Compound & Space group & System & experimental value & Method & Remark & Result \\
\hline
(11-20) ordered Cd0.5Zn0.5Te surface & P3m1 & 4.5 Å thick film & - & DFT (PBE) & - & computed band gap 2.39 eV \\
SiGeCO6 & P2 & - & - & DFT-LDA & - & formation energy -1.92 eV per atom \\
ordered AlAs0.5P0.5 & P-4m2 & neutral arsenic antisite on the phosphorus site, supercell size: 32 atoms, reference: pure elements & - & PBEsol+D3(BJ) & doubtful: it includes the strain energy of another functional's geometry & formation energy 0.17 eV \\
NbOI2 & C2 & 2D sheet, layer count 1 & - & HSE06@PBE & - & electron affinity 3.80 eV \\
Bi2Sn6AuNi & C2 & - & - & optB86b-vdW & doubtful: it includes the strain energy of another functional's geometry & formation energy -0.09 eV per atom \\
(110) MoGeSi surface & I4mm & 4.6 Å thick film & - & MACE-MPA-0 (machine-learned potential) & - & surface energy 1.55 J/m² \\
CoSn2 & I4/mcm & (101) surface, 10.2 Å film & - & DFT (PBEsol) & - & work function 4.38 eV \\
(001) CrB-type NbB surface & - & 4.8 Å thick film & NbB (Cmcm): work function 3.58 eV (extrapolated to 0 K from linear high-temperature dependence) & DFT (PBE) & - & work function 3.68 eV \\
Zn2HgCdS4 & Cm & neutral mercury antisite on the cadmium site, +1% biaxial (10-10) strain, 32-atom supercell, elemental reference states & - & DFT (PBE) & doubtful: it includes the strain energy of another functional's geometry & formation energy 0.76 eV \\
CsCl-type RuAl & - & - & shear modulus 106 GPa (polycrystal, experimental column of Table 8), Young's modulus 267 GPa (B2), Poisson's ratio 0.28 (polycrystal, experimental column of Table 8) & PET-MAD-S 1.6 (machine-learned potential) & - & shear modulus (Hill average) 107.9 GPa; Young's modulus (Hill average) 274.4 GPa; elastic constant C11 316.9 GPa; elastic constant C12 141.8 GPa; elastic constant C44 124.0 GPa; Poisson's ratio (Hill average) 0.272 \\
H2MnO2 & C2/m & neutral hydrogen self-interstitial, 30-atom host supercell & - & DFT-LDA & doubtful & net spin moment of the cell 0.003 μB; largest spin moment on one atom 4.757 μB \\
ordered Sn0.5Ge0.5O2 & Pmmm & - & - & DFT (PBEsol) & - & formation energy -1.70 eV per atom \\
AuCsICl2 & Fmmm & - & - & DFT (PBEsol) & doubtful: the cell and its end members may not have kept one structure & energy of mixing from CsAuCl3 and CsAuI3 in the I4/mmm structure 4.345 meV/atom \\
(010) TiZrPb2O6 surface & Amm2 & 8.0 Å thick film & - & HSEsol & - & electron affinity 2.43 eV \\
TiWZr3C5 & R3m & neutral carbon vacancy (site 5 of 5), supercell size: 30 atoms, reference: pure elements & - & DFT (PBE) & doubtful: the cells may differ in a second way, such as a distortion that only some of them made, so their differences needn't come from the stated change & formation energy -0.39 eV \\
hexagonal close-packed Al & - & - & Al (Fm-3m): volume 16.60 Å³/atom (diffraction) & revPBE+D3(BJ) & - & volume 15.5 Å³ per atom \\
NbVO4 & Imm2 & - & - & LAK & doubtful: it includes the strain energy of another functional's geometry & formation energy -2.84 eV per atom \\
ordered Ga0.8Al0.2P & R3m & - & - & DFT-LDA & - & volume 19.7 Å³ per atom \\
(100) rutile MgF2 surface & P42/mnm & 4.7 Å thick film & - & PBEsol+D3 & - & ionization potential 9.15 eV \\
(0001) Co2Ru surface & P-3m1 & 12.5 Å thick film & - & vdW-DF-C09 & - & density of states within about 0.2 eV of the Fermi level 1.638 states/eV per atom; spin polarisation near the Fermi level -22.76 %; largest spin moment on one atom 1.480 μB \\
LaBa2SbO6 & R-3 & zinc-for-lanthanum substitution, on 1 of 4 sublattice sites & - & DFT (PBE) & doubtful: it includes the strain energy of another functional's geometry & substitution energy 7.49 eV \\
NaK3TeSO8 & P3m1 & - & - & MACE-MPA-0 (machine-learned potential) & doubtful: the cell and its end members may not have kept one structure & energy of mixing from K3NaS2O8 and K3NaTe2O8 in the P-3m1 structure 24.19 meV/atom \\
MoP & P3m1 & - & - & DFT (PBE) & - & lattice constant a 3.242 Å; lattice constant c 3.195 Å \\
CrO2 & - & (100)-cut slab, roughly 9 Å in thickness, outermost O sites occupied by S & - & DFT (PBEsol) & - & work function 5.73 eV \\